Calculated properties

Q: What does HSE06 hybrid DFT give for TbSF (P4/nmm) (remark: 4f levels left out)?
A: The calculated energy gap is 2.17 eV.

Task: estimate the r2SCANh result for LuCuO<sub>2</sub> (R-3m).
Answer: calculated energy gap 3.59 eV

When Ag2V4O11 (C2/m) is measured, the band gap is 2.0 eV (nanostructure, diffuse reflectance).
Task: estimate the an optimally tuned hybrid with spin-orbit coupling result for epsilon-Ag2V4O11 (C2/m).
Answer: calculated energy gap 2.65 eV

Task: estimate the HSE06 hybrid DFT result for Cu<sub>2</sub>ZnSnSeS<sub>3</sub> (Cm).
Answer: calculated energy gap 1.09 eV

Q: What does HSE06 hybrid DFT give for BaZnBe2O4 (P-62c)?
A: The calculated energy gap is 4.38 eV.

Q: What does HSE06 hybrid DFT give for Mg<sub>2</sub>CdO<sub>3</sub> (Immm)?
A: The calculated energy gap is 3.32 eV.

Task: estimate the G0W0 with spin-orbit coupling result for Zn4Se3S (P-43m).
Answer: calculated energy gap 2.85 eV

Q: What does HSE06 hybrid DFT give for TbCu3Te3 (R-3, no. 148) (remark: 4f levels left out)?
A: The calculated energy gap is 1.29 eV.

Task: estimate the DD-r2SCANH with spin-orbit coupling result for Bi<sub>7</sub>Ta<sub>3</sub>O<sub>18</sub> (C2/m).
Answer: calculated energy gap 3.66 eV

Task: estimate the r2SCAN meta-GGA result for Na<sub>2</sub>AuSb (Cmcm).
Answer: calculated energy gap 0.53 eV

Task: estimate the HSE06 hybrid DFT result for Sc7In3N2 (Cmmm).
Answer: calculated energy gap 0.00 eV

Task: estimate the G0W0 with spin-orbit coupling result for AgZnInTe<sub>3</sub> (Cm).
Answer: calculated energy gap 0.99 eV

Task: estimate the r2SCANh result for CaLa<sub>2</sub>SnO<sub>6</sub> (R-3).
Answer: calculated energy gap 5.75 eV

Task: estimate the HSE06 hybrid DFT result for SnSb<sub>2</sub>Te<sub>4</sub> (R-3m).
Answer: calculated energy gap 0.65 eV

Task: estimate the HSE06 hybrid DFT result for Mg<sub>2</sub>OS (Pmmn).
Answer: calculated energy gap 4.36 eV

Task: estimate the HSE06 hybrid DFT result for GdThTe<sub>6</sub> (Amm2).
Answer: calculated energy gap 0.00 eV